First-principles data

| Compound | Space group | Theory | Remark | E_form [eV/atom] | experiment |
|---|---|---|---|---|---|
| PuGa2 | P6/mmm | rev-vdW-DF2 | doubtful: it includes the strain energy of another functional's geometry | -0.48 | formation enthalpy -189.9 kJ/mol, or -0.6562 eV/atom (solution calorimetry) |